Computed values

GeBi$_{2}$Te$_{4}$ [R$\bar{3}$m] by rVV10 => a-axis length 4.434 Å, unit cell dimension c 41.85 Å, D$_{calc}$ 7.000 g/cc, mean nearest-neighbour (NN) spacing 3.092 Å, average interlayer distance d 13.95 Å [experiment: a = 4.322 Å (trigonal), density 7.54 g/cm³ (hexagonal, experimental density)]
Sc3InGa2N6 [C2/m] by DFT (PBEsol) (remark: doubtful: it includes the strain energy of another functional's geometry) => E$_{mix}$ (ref. ScGaN$_{2}$ and ScInN$_{2}$, both P4/mmm) 0.942 meV/atom
ordered Ga$_{0.4}$In$_{0.6}$As [Cm], neutral Ga vacancy (V$_\text{Ga}$) (site 1 of 2), supercell of 40 atoms by r2SCAN meta-GGA => mean outward relaxation of the nearest neighbours around the defect -0.166 Å, largest displacement of a host atom 0.502 Å
NbPS [Immm], neutral S on the Nb site (S$_\text{Nb}$), supercell of 30 atoms by DFT (PBEsol) => DOS within ~0.4 eV of E$_{F}$ 0.375 states/eV per atom
B3C6PN2 [P1], O substituting for N (site 2 of 2), 1 in 8 by HSE06@PBE => calculated HOMO-LUMO gap 1.224 eV, net spin magnetisation per cell 1 μB, maximum spin magnetic moment on a single atom 0.200 μB
ordered W$_{0.5}$Mo$_{0.5}$Si$_{2}$ [Cmmm], (010) surface plane, t$_{film}$ = 7.9 Å by DFT (PBE) => mean nearest-neighbour (NN) spacing 2.544 Å, film thickness (nucleus to nucleus) 6.354 Å, min. internuclear distance 2.528 Å
ordered GaAs$_{0.5}$P$_{0.5}$ [Cm], (010) surface plane, t$_{film}$ = 17.6 Å by DFT (PBE) => calculated direct gap E$_{g}$,dir 1.434 eV [experiment: GaAs0.5P0.5 (alloy, F-43m): smallest direct gap 2.04 eV (polycrystal, 1e+17 carriers per cm³, 300 K, electroreflectance)]
beta-Ga$_{2}$O$_{3}$ [C2/m] by MACE-MPA-0 (machine-learned potential) => average volume per atom 10.9 Å3/atom [experiment: volume 10.44 Å³/atom (273 K, diffraction)]